First-principles data

Calculations on Cd1 Hg1 S1 Te1 (R3m, no. 160) with PBEsol yield a volume per atom of 29.4 Å³ per atom. With MACE-MPA-0 (machine-learned potential), we obtain for Ge1 O8 Si2 Sn1 (P1, no. 1) a volume per atom of 17.7 Å³ per atom. With PET-MAD-S 1.6+D3(BJ) (machine-learned potential), we obtain for YAlN2 (R-3m) a volume per atom of 11.2 Å³ per atom. Experimentally, SnS (Pnma) has a volume of 24.54 Å³/atom (diffraction). Calculations on tin(II) sulfide (Pnma, no. 62) with PBEsol yield a volume per atom of 23.5 Å³ per atom. With r2SCAN, we obtain for Ge1 Ni4 Pt1 Si2 Ti4 (Pm, no. 6) a volume per atom of 13.6 Å³ per atom. With AM05, we obtain for InAl3AsPSb2 (Cm) a volume per atom of 26.6 Å³ per atom. In the lab, CsH (Fm-3m) shows a volume of 32.40 Å³/atom (diffraction). Calculations on B1 cesium hydride with SevenNet-0+D3(BJ) (machine-learned potential) yield a volume per atom of 31.1 Å³ per atom. Calculations on Al2 In3 Sb5 (Cm, no. 8) with PBEsol yield a volume per atom of 32.4 Å³ per atom. Calculations on Cs3 Ga4 Rb1 S8 (C2, no. 5) with PBE+D3 yield a volume per atom of 31.4 Å³ per atom. With PBEsol, we obtain for Cd2 Se1 Te2 Zn1 (Imm2, no. 44) a volume per atom of 29.7 Å³ per atom. Calculations on Ge1 Sb4 Sn1 Te8 (C2/m, no. 12) with rev-vdW-DF2 yield a volume per atom of 31.9 Å³ per atom. With r²SCAN+D4, we obtain for In3 N1 P2 (P3m1, no. 156) a volume per atom of 22.0 Å³ per atom. With PBE+D3, we obtain for Ge1 O4 Sn1 (C2, no. 5) a volume per atom of 18.6 Å³ per atom. When SrTiO3 (Pm-3m) is measured, the volume is 11.91 Å³/atom (diffraction). Calculations on cubic SrTiO3 (Pm-3m) with r2SCAN yield a volume per atom of 12.0 Å³ per atom. With optB86b-vdW, we obtain for Y4SeSTe4 (Imm2) a volume per atom of 34.3 Å³ per atom. When FeNi3 (Pm-3m) is measured, the volume is 11.14 Å³/atom (diffraction). With MACE-MPA-0 (machine-learned potential), we obtain for L12 FeNi3 (Pm-3m) a volume per atom of 11.2 Å³ per atom. With MACE-MPA-0 (machine-learned potential), we obtain for Al1 C2 V1 (P3m1, no. 156) a volume per atom of 11.1 Å³ per atom. Experiment gives Ti2O3 (R-3c) a volume of 10.53 Å³/atom (diffraction). Calculations on Th2S3-type titanium sesquioxide (Pnma, no. 62) with PBE yield a volume per atom of 9.2 Å³ per atom. In the lab, ZnSe (F-43m) shows a volume of 22.76 Å³/atom (diffraction). Calculations on zinc-blende ZnSe with PBEsol yield a volume per atom of 22.3 Å³ per atom. With SevenNet-0 (machine-learned potential), we obtain for Mn1 W1 (Pm3̄m, no. 221) a volume per atom of 13.7 Å³ per atom. When SiC (R3m) is measured, the volume is 10.35 Å³/atom (diffraction). Calculations on silicon carbide (Pmma, no. 51) with PBEsol yield a volume per atom of 10.6 Å³ per atom. With PET-OMat-S (machine-learned potential), we obtain for D03 Fe₃Ni a volume per atom of 11.5 Å³ per atom. Calculations on Ge1 O6 Si2 (C2, no. 5) with SevenNet-0 (machine-learned potential) yield a volume per atom of 13.7 Å³ per atom. Calculations on MnCoB (Fmmm) with PET-OMat-S (machine-learned potential) yield a volume per atom of 8.8 Å³ per atom.